Calculated properties

We ran HSE06@PBE on rhombohedral Al2BiLaO6 in R32 (-4.5% biaxial strain in the (0001) plane) and found that its calculated energy gap is 4.04 eV.
When hexagonal FeSe in P63/mmc (spins alternating (0001) planes) is calculated with DFT-PBEsol, the calculated energy gap is 0.00 eV.
We ran DFT-HSE06 on monoclinic GeHfO12Si4 in C2 (at 3 GPa) and found that its calculated energy gap is 6.66 eV.
We ran PBE0@PBE on LiHTa2O6 in R3 and found that its calculated energy gap is 5.86 eV.
When trigonal CaO12PbSb4 in P-31m (+2% uniaxial strain along [1-100]) is calculated with DFT (LDA), the calculated energy gap is 2.21 eV.
Measurements on SSeSn (alloy, P-3m1) find a band gap of 1.59 eV (nanostructure, diffuse reflectance). When triclinic SSeSn in P1 (-0.5% biaxial strain in the (001) plane) is calculated with HSEsol, the calculated energy gap is 1.40 eV.
In experiments on unstrained Ga2O3 (monoclinic, C2/m), the band gap is 4.9 eV. We ran HSE06@PBE on beta-Ga2O3 in C2/m (+1.5% biaxial strain in the (010) plane) and found that its calculated energy gap is 3.82 eV.
When rhombohedral CaCrO6Y2 in R-3 (-1% biaxial strain in the (0001) plane) is calculated with AM05, the calculated energy gap is 0.00 eV.
We ran DFT-PBE on Mg2AsCl in R3m (+2.25% uniaxial strain along [0001], other dimensions held) and found that its calculated energy gap is 0.00 eV.
When tetragonal Ba2HfO4 in I4/mmm is calculated with GW (G₀W₀@PBE), the calculated energy gap is 4.69 eV.
When Lu2GaScO6 in P-6m2 (+1.5% shear strain between [11-20] and [1-100]) is calculated with DFT (LDA), the calculated energy gap is 2.82 eV.
When GeScSb3S7 in P3m1 (-3% uniaxial strain along [0001], other dimensions held) is calculated with rVV10, the calculated energy gap is 0.51 eV.
We ran GW (G₀W₀@PBE) on trigonal GaIn2N4Sc in P3m1 (at 10 GPa) and found that its calculated energy gap is 1.71 eV.
When CaMgNH in I41md is calculated with PBE+D3(BJ), the calculated energy gap is 1.57 eV.
When ZrSn2S6 in C2/m (-1.5% biaxial strain in the (001) plane) is calculated with HSE06@PBE, the calculated energy gap is 1.74 eV.
When Nb2Ru4CuAl3 in Amm2 (-1.6% biaxial strain in the (010) plane) is calculated with DFT-PBEsol, the calculated energy gap is 0.00 eV.
When a sheet of Ge4SSeTe2 (+1.6% biaxial strain in its plane) is calculated with HSE06@PBE, the calculated energy gap is 1.25 eV.
When tetragonal Ba2O6RuTi in P4/mmm (-1% biaxial strain in the (001) plane) is calculated with WC, the calculated energy gap is 0.00 eV.
We ran HSE06@PBE on hexagonal Al2GaInO6 in P-6m2 and found that its calculated energy gap is 3.33 eV.
We ran RPBE on cubic AuFeV6 in Pm-3 (+3.6% shear strain between [110] and [001]) and found that its calculated energy gap is 0.00 eV.
When monoclinic CdTe2Zn in Cm (+1.5% biaxial strain in the (001) plane) is calculated with DFT-r2SCAN, the calculated energy gap is 1.34 eV.
Experimentally, Mo2S3Se (alloy, P63/mmc) has an optical gap of 1.79 eV (1 layer, photoluminescence). We ran GW (G₀W₀@LDA) on trigonal Mo2S3Se in P3m1 (+1.5% biaxial strain in the (0001) plane) (remark: doubtful) and found that its calculated energy gap is 1.86 eV.
In the lab, unstrained BN (h-BN, P63/mmc) shows a band gap of 5.97 eV (approximate). When hexagonal BN in P63/mmc (+3.6% biaxial strain in the (0001) plane, other dimensions held) is calculated with GW (G₀W₀@PBEsol), the calculated energy gap is 4.80 eV.
We ran DFT-PBE on orthorhombic AlN3Sc2 in Immm and found that its calculated energy gap is 0.50 eV.